{"compound": "trigonal Li2MnO2", "space_group": "No. 164", "method": "r²SCAN+U", "largest atomic moment [μB]": 4.28, "magnetisation [T]": 0.00, "lead of parallel spins over the best other order [meV per magnetic atom]": -20}
{"compound": "trigonal FeTa2S6", "space_group": "No. 162", "method": "r2SCAN meta-GGA", "remark": "the magnetic order is undecided", "largest atomic moment [μB]": 3.30, "magnetisation [T]": 0.00, "size of the spin polarisation at Fermi level [%]": 0.00}
{"compound": "triclinic Ca3LaCr2Ti2O12", "space_group": "No. 1", "method": "r2SCAN meta-GGA", "largest atomic moment [μB]": 2.01, "magnetisation [T]": 0.00, "lead of parallel spins over the best other order [meV per magnetic atom]": -16}
{"compound": "L10 FeNi", "space_group": "P4/mmm", "method": "r2SCAN meta-GGA", "largest atomic moment [μB]": 2.95, "magnetisation [T]": 1.84, "size of the spin polarisation at Fermi level [%]": 55, "lead of parallel spins over the best other order [meV per magnetic atom]": 135.8, "expt.": "Fe0.5Ni0.5 (alloy, Fm-3m): ordered moment 2.6 μB (for Fe, neutron diffraction and magnetometry); FeNi (fcc, Fm-3m): saturation magnetisation 1.6 T"}
{"compound": "orthorhombic TbCrB4", "space_group": "No. 55", "method": "r2SCAN meta-GGA", "remark": "4f moments left out", "largest atomic moment [μB]": 1.68, "magnetisation [T]": 0.00, "size of the spin polarisation at Fermi level [%]": 0.00, "lead of parallel spins over the best other order [meV per magnetic atom]": -227}
{"compound": "tetragonal TcNi", "space_group": "No. 123", "method": "r2SCAN meta-GGA", "largest atomic moment [μB]": 0.45, "magnetisation [T]": 0.26, "size of the spin polarisation at Fermi level [%]": 39, "lead of parallel spins over the best other order [meV per magnetic atom]": 13}
{"compound": "Co4Pt3", "space_group": "I4/mmm", "method": "r2SCAN meta-GGA", "largest atomic moment [μB]": 2.10, "magnetisation [T]": 1.14, "size of the spin polarisation at Fermi level [%]": 59, "lead of parallel spins over the best other order [meV per magnetic atom]": 7}
{"compound": "tetragonal Li4Fe3AlO8", "space_group": "No. 115", "method": "r²SCAN+U", "largest atomic moment [μB]": 3.95, "magnetisation [T]": 0.00, "lead of parallel spins over the best other order [meV per magnetic atom]": -192}
{"compound": "GdGaO3", "space_group": "Pnma", "method": "HSE06 hybrid DFT", "largest atomic moment [μB]": 6.87, "magnetisation [T]": 0.00, "lead of parallel spins over the best other order [meV per magnetic atom]": -1}
{"compound": "triclinic Bi2FeGaO6", "space_group": "No. 1", "method": "r²SCAN+U", "largest atomic moment [μB]": 3.77, "magnetisation [T]": 0.00, "lead of parallel spins over the best other order [meV per magnetic atom]": -78}
{"compound": "cubic Ti3SnO", "space_group": "No. 221", "method": "r2SCAN meta-GGA", "largest atomic moment [μB]": 0.64, "magnetisation [T]": 0.52, "size of the spin polarisation at Fermi level [%]": 9, "lead of parallel spins over the best other order [meV per magnetic atom]": 10}
{"compound": "monoclinic Ag3Zr2F14", "space_group": "No. 12", "method": "r2SCAN meta-GGA", "largest atomic moment [μB]": 0.61, "magnetisation [T]": 0.00, "lead of parallel spins over the best other order [meV per magnetic atom]": -42}
{"compound": "orthorhombic Mn(BF4)2 (manganese(II) tetrafluoroborate)", "space_group": "No. 62", "method": "r²SCAN+U", "remark": "the magnetic order is undecided", "largest atomic moment [μB]": 4.33, "magnetisation [T]": 0.00, "lead of parallel spins over the best other order [meV per magnetic atom]": 0.0}
{"compound": "marcasite chromium diantimonide", "method": "r2SCAN meta-GGA", "largest atomic moment [μB]": 3.10, "magnetisation [T]": 0.00, "size of the spin polarisation at Fermi level [%]": 0.00, "lead of parallel spins over the best other order [meV per magnetic atom]": -71, "expt.": "ordered moment 1.94 μB (for Cr, by neutron diffraction); CrSb2 (I4/mcm): saturation moment per atom 0.4 μB (saturation moment)"}
{"compound": "tetragonal Ni2Rh", "space_group": "No. 139", "method": "r2SCAN meta-GGA", "largest atomic moment [μB]": 0.92, "magnetisation [T]": 0.84, "size of the spin polarisation at Fermi level [%]": 60, "lead of parallel spins over the best other order [meV per magnetic atom]": 59}
{"compound": "Mn2TiO6", "space_group": "P-31m", "method": "r2SCAN meta-GGA", "largest atomic moment [μB]": 2.41, "magnetisation [T]": 0.00, "lead of parallel spins over the best other order [meV per magnetic atom]": -20}
{"compound": "tetragonal Co5Sn7", "space_group": "No. 107", "method": "r2SCAN meta-GGA", "largest atomic moment [μB]": 0.86, "magnetisation [T]": 0.00, "size of the spin polarisation at Fermi level [%]": 0.00, "lead of parallel spins over the best other order [meV per magnetic atom]": -19}
{"compound": "NiAs-type manganese antimonide", "space_group": "No. 194", "method": "r2SCAN meta-GGA", "largest atomic moment [μB]": 3.88, "magnetisation [T]": 1.00, "size of the spin polarisation at Fermi level [%]": 4, "lead of parallel spins over the best other order [meV per magnetic atom]": 79.8, "expt.": "ordered moment 3.3 μB (powder, for Mn, 293 K, form factor extrapolated to H = 0, neutron diffraction), saturation magnetisation 0.892 T (hexagonal)"}
{"compound": "Fe8O9", "space_group": "P-1", "method": "r²SCAN+U", "largest atomic moment [μB]": 3.95, "magnetisation [T]": 0.00, "lead of parallel spins over the best other order [meV per magnetic atom]": -49}
{"compound": "MgZr4Co2In4", "space_group": "P2/m", "method": "r2SCAN meta-GGA", "largest atomic moment [μB]": 1.01, "magnetisation [T]": 0.02, "size of the spin polarisation at Fermi level [%]": 5, "lead of parallel spins over the best other order [meV per magnetic atom]": -26}
{"compound": "CaVSiO5", "space_group": "P21/c", "method": "HSE06 hybrid DFT", "largest atomic moment [μB]": 0.72, "magnetisation [T]": 0.00, "lead of parallel spins over the best other order [meV per magnetic atom]": -1}
{"compound": "orthorhombic Li3MoO4", "space_group": "No. 59", "method": "r2SCAN meta-GGA", "largest atomic moment [μB]": 0.45, "magnetisation [T]": 0.00, "size of the spin polarisation at Fermi level [%]": 0.00, "lead of parallel spins over the best other order [meV per magnetic atom]": -23}
{"compound": "cubic UCo5", "space_group": "No. 216", "method": "r2SCAN meta-GGA", "largest atomic moment [μB]": 1.96, "magnetisation [T]": 0.76, "size of the spin polarisation at Fermi level [%]": 83}
{"compound": "monoclinic CuMnO2", "method": "r²SCAN+U+rVV10", "largest atomic moment [μB]": 3.34, "magnetisation [T]": 0.00, "lead of parallel spins over the best other order [meV per magnetic atom]": -32.4, "expt.": "ordered moment 3.03 μB (for Mn, 4 K, neutron powder diffraction)"}